## hexagonal AsCdClMn (P-6m2)
PBE+D3(BJ) results
remark: doubtful
density of electronic states g(E) within roughly 0.2 eV on either side of the Fermi level: 0.122 states/eV per atom
spin polarisation near the Fermi level: -18.77 %

## monoclinic MoSi4Ti2Zr (C2/m)
r2SCAN meta-GGA results
E_f: -0.5 eV atom⁻¹

## vacancy-ordered double perovskite potassium hexabromoplatinate, +3% biaxial strain in the (001) plane
PW91 results
computed minimum direct band gap: 0.864 eV

## B1 zinc sulphide
DFT (PBE) results
mass density: 4.862 g/cm³
mean nearest-neighbour distance: 2.553 Å
unit cell dimension a: 5.106 Å
mean distance between the zinc site and the 6 closest atoms: 2.553 Å
observed: ZnS (α, P63mc): density = 3.98 g/cm³ (300 K)

## TiSiO4 (Cmmm), -0.8% biaxial strain in the (010) plane
HSE06 hybrid DFT results
computed band gap: 2.6 eV

## orthorhombic Al2AsGa3Sb4 (Imm2), +2.25% shear strain between [100] and [001]
PBE0 results
computed band gap: 1.6 eV

## tetragonal tungsten disilicide, +2.4% uniaxial strain along [110]
PET-OMAD-S (machine-learned potential) results
volume: 14 Å³/atom
observed: unstrained WSi2 (I4/mmm): volume = 13.48 Å³/atom (diffraction)

## orthorhombic CdHgSeTe (Pmm2)
PET-MAD-S 1.6 (machine-learned potential) results
E_f: -0.4 eV atom⁻¹

## orthorhombic Ga4N5Y (Immm)
PET-OMAD-S (machine-learned potential) results
E_f: -0.4 eV atom⁻¹

## tetragonal C2Co6LiTi (P4/mmm)
DFT (PBE) results
computed band gap: 0.0 eV

## hexagonal CuIr (P-6m2)
PET-OMat-S (machine-learned potential) results
softest optical mode frequency at q = 0 (negative if unstable): 95.07 cm-1

## TiGeSi (C2/c), +0.8% biaxial strain in the (001) plane
WC results
density of electronic states g(E) within roughly 0.2 eV on either side of the Fermi level: 0.359 states/eV per atom

## tetragonal HfSnTe4 (I-4), -2.4% biaxial strain in the (001) plane
optB88-vdW results
remark: doubtful: the gap is so narrow that the bands may be inverted
electron band mass: 0.58 m_e

## tetragonal iron(II) sulfide (P4/nmm)
DFT-LDA results
density of electronic states g(E) within roughly 0.2 eV on either side of the Fermi level: 0.535 states/eV per atom
mean Fermi velocity ⟨vF⟩: 3.098 10⁵ m/s

## orthorhombic AlCuSSe (Pmm2)
DFT (PBEsol) results
hole effective mass (harmonic mean over directions): 0.405 m_e
Voigt–Reuss–Hill shear modulus: 31.27 GPa
Young's modulus (Voigt–Reuss–Hill average): 83.25 GPa
Poisson's ratio (Voigt–Reuss–Hill average): 0.331
longitudinal sound velocity vl (polycrystalline): 5.386 km/s

## rhombohedral LiNaO6Ta2 (R32)
r2SCAN meta-GGA results
computed band gap: 3.5 eV

## monoclinic MoNbS2Se2 (Pm)
PBE+D3(BJ) results
mass density: 6.042 g/cm³
mean nearest-neighbour distance: 2.466 Å
unit cell dimension a: 5.699 Å
lattice constant b: 3.293 Å
cell length c: 6.337 Å
β (conventional cell): 108.3 degrees

## Li2TaNbO6 (Fm-3m)
r2SCAN meta-GGA results
E_f: -2.7 eV atom⁻¹

## tetragonal N3V2Zr (I4/mmm)
r2SCAN meta-GGA results
density of electronic states g(E) within roughly 0.2 eV on either side of the Fermi level: 0.616 states/eV per atom

## rhombohedral AlBi2FeO6 (R3), +2.25% shear strain between [1-100] and [0001]
DFT (PBEsol) results
mean nearest-neighbour distance: 1.991 Å
shortest Fe–neighbor distance in the first coordination shell: 1.941 Å
largest Fe–ligand distance in the first coordination shell: 2.187 Å

## NaBaTiBiO6 (F-43m), at 12 GPa
r2SCAN meta-GGA results
unit cell dimension a: 7.918 Å
mass density: 6.867 g/cm³
mean nearest-neighbour distance: 2.107 Å
shortest Na–neighbor distance in the first coordination shell: 2.800 Å
largest Na–ligand distance in the first coordination shell: 2.800 Å
ΔV/V0: -6.440 %

## HfC (Fm-3m), on the lattice of TaC
DFT (PBE) results
Poisson's ratio (Voigt–Reuss–Hill average): 0.237
longitudinal sound velocity vl (polycrystalline): 6.931 km/s
shear sound speed (polycrystalline): 4.067 km/s
θD^el: 599.4 K
observed: unstrained HfC (Fm-3m): Poisson's ratio = 0.16; unstrained HfC (NaCl type, Fm-3m): Debye temperature = 552 K (from elastic constants)

## trigonal Ga4S3Se (P3m1), -0.75% biaxial strain in the (0001) plane
PBE+D3(BJ) results
strain along the (0001) plane normal: 0.404 %

## orthorhombic platinum silicide (Pnma), on the lattice of NiSi
WC results
density of electronic states g(E) within roughly 0.4 eV on either side of the Fermi level: 0.201 states/eV per atom

## AlB2-type magnesium diboride, +3% uniaxial strain along [1-100]
PBE+D4 results
volume: 10 Å³/atom
observed: unstrained MgB2 (P6/mmm): volume = 9.68 Å³/atom (diffraction)

## tungsten diselenide, 2D sheet
PBE0@PBE results
computed band gap: 2.8 eV

## rhombohedral GeNi4Si3 (R3)
r2SCAN meta-GGA results
volume: 12 Å³/atom

## orthorhombic OSiTi2 (Cmmm)
DFT (PBE) results
density of electronic states g(E) within roughly 0.2 eV on either side of the Fermi level: 0.381 states/eV per atom
mean Fermi velocity ⟨vF⟩: 3.351 10⁵ m/s

## monoclinic GeN8Si2Sn3 (Pm), +2.4% biaxial strain in the (001) plane
DFT (PBEsol) results
remark: doubtful
hole effective mass (harmonic mean over directions): 1.635 m_e

## rhombohedral InO3Sc (R32), +1.6% uniaxial strain along [11-20]
DFT (PBEsol) results
volume: 12 Å³/atom

## AgScNb2O7 (I-4m2), at 2.5 GPa
rVV10 results
volume: 14 Å³/atom

## CuGaTe2, sheet
r2SCAN meta-GGA results
remark: doubtful
WF: 5.4 eV